Computed values

crystal & space group & case & lab value & method & remark & highest zone-center phonon [cm⁻¹] \\
\hline
trigonal CdSb$_2$ & P$\bar{3}$m1, trigonal & - & - & PBEsol+D3 & without LO-TO splitting & 144 \\
beta-molybdenum diboride & R$\bar{3}$m, rhombohedral & - & - & DFT (PBEsol) & without LO-TO splitting & 925 \\
WNi3 & P63/mmc & - & - & DFT (PBEsol) & without LO-TO splitting & 271 \\
cubic LuIr$_4$Au & F$\bar{4}$3m, cubic & using the LuNi$_4$Au cell parameters & - & DFT (PBEsol) & without LO-TO splitting & 424 \\
hexagonal Ti$_6$MoAlC$_4$ & P$\bar{6}$m2, hexagonal & - & - & DFT (PBEsol) & without LO-TO splitting & 679 \\
LiHSe & P-1 & on the lattice of InHSe & - & rVV10 & without LO-TO splitting & 4323 \\
CrCu5 & Cmmm & on the lattice of CrRh5 & - & PET-OMat-S (machine-learned potential) & without LO-TO splitting & 202 \\
rhombohedral KReCl$_6$ & R$\bar{3}$, rhombohedral & - & - & DFT (PBEsol) & without LO-TO splitting & 375 \\
monoclinic In$_4$Al$_3$P$_6$As & Cm, monoclinic & using the In$_4$Al$_3$P$_6$Sb cell parameters & - & DFT (PBEsol) & without LO-TO splitting & 412 \\
tetragonal CsRbGeCl$_4$ & I4mm, tetragonal & +2% [110] uniaxial strain & - & hybrid DFT (HSE06) & without LO-TO splitting & 212 \\
wurtzite boron phosphide & P6$_3$mc, hexagonal & -0.8% [0001] uniaxial strain & unstrained BP (zinc blende, F-43m): highest zone-centre phonon 794 cm⁻¹ (300 K, Raman scattering) & DFT (r2SCAN) & without LO-TO splitting & 821 \\
Mg2PN3 & Cmc21 & - & - & DFT (r2SCAN) & without LO-TO splitting & 1003 \\
tetragonal NbNi$_2$Ga & P4/mmm, tetragonal & - & - & SevenNet-0 (machine-learned potential) & without LO-TO splitting & 204 \\
CaYZn2Ge2 & P-3m1 & on the lattice of CaYCu2Ge2 & - & DFT (PBEsol) & without LO-TO splitting & 257 \\
monoclinic K$_2$S$_2$O$_5$ & P2$_1$/m, monoclinic & -2.25% isotropic strain within the (001) plane & - & DFT (r2SCAN) & without LO-TO splitting & 1188 \\
orthorhombic TiMoRuPt & Pmmm, orthorhombic & - & - & DFT (PBEsol) & without LO-TO splitting & 277 \\
hexagonal NaBeAs & P$\bar{6}$m2, hexagonal & using the NaBeP cell parameters & - & DFT (LDA) & without LO-TO splitting & 700 \\
rhombohedral HgGa$_4$P$_4$Se & R3m, rhombohedral & - & - & PET-MAD-S 1.6 (machine-learned potential) & without LO-TO splitting & 374 \\
trigonal Ti$_2$SSe$_2$Te & P3m1, trigonal & - & - & HSE06+D3(BJ) & without LO-TO splitting & 382 \\
Sr2CdO3 & Imm2 & +2.4% biaxial strain in the (001) plane & - & DFT (r2SCAN) & without LO-TO splitting & 456 \\
tetragonal TiTaSb & I4/mmm, tetragonal & - & - & hybrid DFT (HSE06) & without LO-TO splitting & 253 \\
tetragonal TaNb$_3$Se$_2$ & P4mm, tetragonal & +3% isotropic strain within the (001) plane & - & HSE06+D3(BJ) & without LO-TO splitting & 277 \\
rhombohedral Ge$_3$Si$_2$ & R$\bar{3}$m, rhombohedral & +4.5% isotropic strain within the (0001) plane & - & DFT (LDA) & without LO-TO splitting & 432 \\
In4NP3 & R3m & - & - & DFT (PBEsol) & without LO-TO splitting & 492 \\